{"compound": "Ba2Ca2As2O", "space_group": "No. 139", "method": "DFT (r2SCAN)", "harmonic mean of the directional hole effective masses [m0]": 0.300}
{"compound": "LiNbO3-type ZnSnO3", "space_group": "R3c", "system": "+4.5% uniaxial strain along [1-100], other dimensions held", "method": "DFT (r2SCAN)", "remark": "without LO-TO splitting", "top zone-centre optical mode [1/cm]": 657}
{"compound": "Y3RhGa3Si2", "space_group": "No. 189", "method": "DFT (r2SCAN)", "calculated E_g [eV]": 0.00}
{"compound": "GeSi2", "space_group": "No. 164", "system": "P = 2 GPa", "method": "DFT-PBEsol", "lowest ω_opt(Γ) (< 0 if imaginary) [1/cm]": 71.67, "average lattice thermal conductivity at 300 K [W/(m·K)]": 67.12, "lattice thermal conductivity κ_⊥ (normal to c) at 300 K [W/(m·K)]": 72.56, "mean κ_lat of the monoisotopic crystal at T = 300 K [W/(m·K)]": 76.60}
{"compound": "SrAg2GaSn", "space_group": "No. 5", "method": "hybrid DFT (HSE06)", "density of states within about 0.4 eV of the Fermi energy [states/eV per atom]": 0.359}
{"compound": "Mg2AlIn3Se8", "space_group": "No. 166", "method": "PET-OMAD-S (machine-learned potential)", "ΔE_f [eV/atom]": -0.75}
{"compound": "TeAsCl", "space_group": "No. 156", "method": "HSE06+D3", "mean atomic volume [Å^3/atom]": 26.8}
{"compound": "CoNi2Ga3", "space_group": "P4/mmm", "method": "PET-OMat-S (machine-learned potential)", "lowest ω_opt(Γ) (< 0 if imaginary) [1/cm]": 99.52}
{"compound": "Mo2RuRh3Si2", "space_group": "No. 107", "system": "under uniaxial strain of -2.4% in the [110] direction, other dimensions fixed", "method": "DFT-PBEsol", "density of states within about 0.2 eV of the Fermi energy [states/eV per atom]": 0.451, "energy difference ΔE with respect to the unstrained lattice [meV atom⁻¹]": 13.54, "uniaxial normal stress (compression negative) [GPa]": -14.22}
{"compound": "MnGa12", "space_group": "Im-3", "method": "DFT-PBEsol", "ΔE_f [eV/atom]": -0.04}
{"compound": "TaRuNi4", "space_group": "No. 216", "method": "AM05", "density of states within about 0.2 eV of the Fermi energy [states/eV per atom]": 1.196, "spin polarization near E_F [%]": -1.84, "highest spin magnetic moment among all atomic sites [Bohr magnetons]": 0.267}
{"compound": "zinc hexafluorostannate", "space_group": "No. 148", "system": "+3% equibiaxial strain in (0001)", "method": "DFT-PBEsol", "remark": "without LO-TO splitting", "top zone-centre optical mode [1/cm]": 600}
{"compound": "SrAuSb", "space_group": "No. 187", "method": "DFT-PBEsol", "ΔE_f [eV/atom]": -0.88}
{"compound": "ZrTiTa2Ge2", "space_group": "No. 107", "method": "DFT (r2SCAN)", "a-axis lattice constant [Å]": 3.834, "unit-cell edge length c [Å]": 14.60, "mass density [g cm⁻³]": 9.998, "mean distance to the closest neighbouring atom [Å]": 2.725, "Zr–neighbour distance averaged over the 5 closest atoms [Å]": 2.759}
{"compound": "Mg4ScAg", "space_group": "No. 123", "method": "r2SCAN+rVV10", "ΔE_f [eV/atom]": -0.09}
{"compound": "Ge2Sn5Si", "space_group": "Cmm2", "system": "+3% biaxial strain in the (001) plane", "method": "hybrid DFT (HSE06)", "mean atomic volume [Å^3/atom]": 32.5}
{"compound": "CuCNS", "space_group": "No. 186", "method": "r2SCAN+D3(BJ)", "mean atomic volume [Å^3/atom]": 16.6, "lab value": "CuCNS (Pbca): volume = 16.53 Å³/atom (diffraction)"}
{"compound": "In6P5As", "space_group": "No. 25", "method": "DFT (LDA)", "harmonic mean of the directional hole effective masses [m0]": 0.075}
{"compound": "Cs5CuSb2", "space_group": "No. 166", "method": "DFT-PBEsol", "harmonic mean of the directional hole effective masses [m0]": 0.760, "shear modulus (VRH average) [GPa]": 5.05, "modulus of elasticity (Hill average) [GPa]": 13.58, "elastic modulus C11 [GPa]": 26.46, "elastic modulus C12 [GPa]": 11.55}
{"compound": "Heusler NbRu2Al", "system": "-0.8% uniaxial deformation along [001]", "method": "PBEsol+DMFT", "largest paramagnetic-state d-shell local moment at long times [Bohr magnetons]": 0.027, "instantaneous d-shell moment (maximum over sites) [Bohr magnetons]": 1.650}
{"compound": "ruthenium monoaluminide", "space_group": "No. 141", "method": "HSE12s+SOC", "density of states within about 0.2 eV of the Fermi energy [states/eV per atom]": 0.500, "mean Fermi speed [10⁵ m/s]": 4.341}
{"compound": "Ca2Y2AgAuTe6", "space_group": "No. 38", "system": "+2% equibiaxial strain in (001)", "method": "PET-OMat-S+D3(BJ) (machine-learned potential)", "mean atomic volume [Å^3/atom]": 28.7}
{"compound": "TiTaNbRh", "space_group": "No. 216", "method": "DFT-PBEsol", "lowest ω_opt(Γ) (< 0 if imaginary) [1/cm]": 169.4, "electron MFP at 300 K [nm]": 5.552}
{"compound": "CsTlCu2Br3Cl", "space_group": "P1", "system": "-1.2% biaxial strain in the (001) plane", "method": "DFT-PBEsol", "calculated E_g [eV]": 2.57}